- Ba7Au2In2 (Cmmm): r2SCAN meta-GGA g(EF) 1.02 per eV per atom
- Mg6In5Sn (Cmmm): r2SCAN meta-GGA atomic volume 22.8 Å3/atom
- CrPd6Te2 (I4mm): r2SCAN meta-GGA Fermi-level DOS including spin-orbit effects 0.76 per eV per atom
- LaAg2SnGe (I4mm): r2SCAN meta-GGA incompressibility 79 GPa
- RbCuIrBr6 (C2): r2SCAN+rVV10 formation energy -0.70 eV/atom
- Ta4Nb2Au3C3 (C2/c): r2SCAN meta-GGA Fermi-level DOS including spin-orbit effects 0.51 per eV per atom
- Ba2RhTaO6 (Fm-3m): r2SCAN meta-GGA zz component of the Ba electric-field-gradient tensor in its principal axis system 0.00 ×10²¹ V/m², zz component of the Rh electric-field-gradient tensor in its principal axis system 0.00 ×10²¹ V/m², zz component of the Ta electric-field-gradient tensor in its principal axis system 0.00 ×10²¹ V/m², zz component of the O electric-field-gradient tensor in its principal axis system 8.36 ×10²¹ V/m², η of the EFG at O 0.00, O NQCC (absolute value) 5.18 MHz
- PuCoSbH (P3m1): r2SCAN meta-GGA electron effective mass 4.70 m0
- Co2Ge3O8 (C2/m): r2SCAN+U m*_DOS (electrons) 0.36 m0, Nc at room temperature 5.4e+18 cm⁻³, gap to the next-higher conduction band in the same spin channel 0.69 eV, hole mass 3.4 m0, valence-band density-of-states effective mass 6.0 m0, NV (300 K) 3.7e+20 cm⁻³
- SrIn3 (Pmmn): r2SCAN meta-GGA width of the energy range where the principal components of Re ε differ in sign 0.38 eV, average interband dielectric loss factor ε″ over the 800–2500 nm band 39
- Ba2AgIn2 (C2/m): r2SCAN meta-GGA average Bader volume per Ba atom 30.4 Å^3, average Bader volume per Ag atom 31.5 Å^3, average Bader volume per In atom 35.8 Å^3
- monoclinic vaterite (CaCO3) (C2/c): r2SCAN shifted to the HSE06 gap refractive index n (λ → ∞) 1.61, optical dielectric constant 2.60, real refractive index (589 nm) 1.63, birefringence Δn at long wavelengths 0.099, birefringence Δn at 589 nm 0.103, Abbe number 64; vs lab value: CaCO3 (R-3c): electronic permittivity 2.63 (in the basal plane, infrared reflectance); CaCO3 (calcite): refractive index 1.658 (at 589 nm, one index of a birefringent crystal); CaCO3 (calcite, R-3c): size of the birefringence 0.17 (visible)
- Ta2Al4C5 (R-3m): r2SCAN meta-GGA elastic constant C11 448 GPa, elastic constant C12 149 GPa, elastic constant C13 97.1 GPa, elastic constant C33 426 GPa, elastic constant C44 146 GPa, elastic constant C14 0.2 GPa
- Rb2MoOF5 (I4mm): r2SCAN+U ⟨μ_spin(Mo)⟩ including induced moments 1 μ_B
- LaY2In2 (P4/mbm): r2SCAN meta-GGA NN In–In separation 3.08 Å, Y–In nearest-neighbor distance 3.17 Å, La–In nearest-neighbor distance 3.52 Å
- PrPmV2O8 (I-4m2): HSE06 hybrid DFT (remark: 4f levels left out) calculated E_gap 4.52 eV
- ScCoIn (Cmcm): r2SCAN meta-GGA small-sphere absorption in water over the 400–700 nm range 13 μm²/μm³, small-sphere absorption in water over the 700–1350 nm range 7.1 μm²/μm³
- KTlNpCl6 (P-31c): r2SCAN+U calculated E_gap 2.31 eV
- Mo3RuB3 (Cmcm): r2SCAN meta-GGA average QTAIM charge of Mo 0.81 e, average QTAIM charge of Ru -0.45 e, average QTAIM charge of B -0.66 e
- CsAgTeS3 (P2_1/c): r2SCAN+rVV10 Te–S nearest-neighbor distance 2.37 Å, Ag–S nearest-neighbor distance 2.57 Å, Cs–S nearest-neighbor distance 3.51 Å
- Hf2ZnAl (Amm2): r2SCAN meta-GGA g(EF) 0.59 per eV per atom
- AgGa3Al4 (Imm2): r2SCAN meta-GGA number of 3p electrons per aluminum atom in filled states 2.0, centre of gravity of the occupied Al 3p states with respect to the Fermi energy -4.38 eV
- Cs3BaGe2Br9 (P-3m1): r2SCAN+rVV10 average QTAIM charge of Cs 0.88 e, average QTAIM charge of Ba 1.51 e, average QTAIM charge of Ge 1.02 e, average QTAIM charge of Br -0.69 e
- ZnMoO4 (P-1): r2SCAN shifted to the HSE06 gap refractive index n (λ → ∞) 1.98, optical dielectric constant 3.90, real refractive index (589 nm) 2.02, birefringence Δn at long wavelengths 0.025, birefringence Δn at 589 nm 0.025, Abbe number 29